Calculated properties

Cs2PbMnF6 (space group Fm-3m) / r2SCAN+U / mean linear thermal expansion at 300 K in the full quasi-harmonic approximation by r2SCAN+U: 17.6 10⁻⁶/K / share of the positive part of the expansion at 300 K that modes with a negative Grüneisen parameter cancel, by r2SCAN+U: 3 %
MnO2 (space group Pbca) / r2SCAN+U / mean linear thermal expansion at 300 K in the full quasi-harmonic approximation by r2SCAN+U: 5.1 10⁻⁶/K / share of the positive part of the expansion at 300 K that modes with a negative Grüneisen parameter cancel, by r2SCAN+U: 1 %; vs measured: MnO2 (P42/mnm): linear thermal expansion coefficient = 8.53 10⁻⁶/K (powder, 298 to 673 K, high-temperature in situ X-ray diffraction in air)